At the hybrid DFT (HSE06) level, HfO4Zr (Pmmn) (shear strain of +2.25% between the [010] and [100] directions) shows a theoretical Eg of 5.8 eV.
According to MN15-L, IrO3 (P6322) has a theoretical Eg of 0.0 eV.
At the hybrid DFT (HSE06) level, Au2Cu (I4/mmm) shows a theoretical Eg of 0.0 eV.
At the hybrid DFT (HSE06) level, ZnSe (P63/mmc) (remark: doubtful) shows a theoretical Eg of 0.5 eV. In the lab, ZnSe (phase not stated) shows a band gap of 2.83 eV (10 K).
At the GW (G₀W₀@r2SCAN) level, In2O5Sr2 (I-42m) (in the unit cell of Ba2In2O5) shows a theoretical Eg of 2.9 eV.
At the DFT (LDA) level, chalcopyrite CuGaS2 (I-42d) shows a theoretical Eg of 0.7 eV. Experimentally, it has a band gap of 2.4 eV.
According to hybrid DFT (HSE06), Nb2Ta (C2/m) (+1.5% axial strain in the [100] direction) has a theoretical Eg of 0.0 eV.
According to hybrid DFT (HSE06), ScGaCo2 (I4/mmm) has a theoretical Eg of 0.0 eV.
According to hybrid DFT (HSE06), BaIrO2 (Cmcm) (remark: doubtful: the run may have ended in a false, metastable or unconverged electronic or spin state) has a theoretical Eg of 0.0 eV.
According to DFT (LDA), antifluorite AsRh2 has a theoretical Eg of 0.0 eV.
At the DFT (LDA) level, GeKMgO4Rb (I-4) shows a theoretical Eg of 3.5 eV.
At the DD-RSH-CAM+SOC level, HfO8SiSn2 (Cmmm) (in the unit cell of Sn2GeSiO8) shows a theoretical Eg of 6.6 eV.
At the HISS+SOC level, CdHgMgS3 (Imm2) (in the unit cell of MgHgZnS3) shows a theoretical Eg of 2.6 eV.
According to r2SCAN+D3(BJ), PdRhYZn (F-43m) has a theoretical Eg of 0.0 eV.
At the DD-r2SCANH level, tetragonal BaMoO4 (+2.4% axial strain in the [100] direction) shows a theoretical Eg of 7.0 eV. In experiments on unstrained BaMoO4 (I41/a), the band gap is 4.43 eV (Urbach fit of absorption edge).
At the DFT (PBEsol) level, Ag2PbSe4Zn (I-4) (in the unit cell of Ag2ZnPbS4) shows a theoretical Eg of 0.0 eV.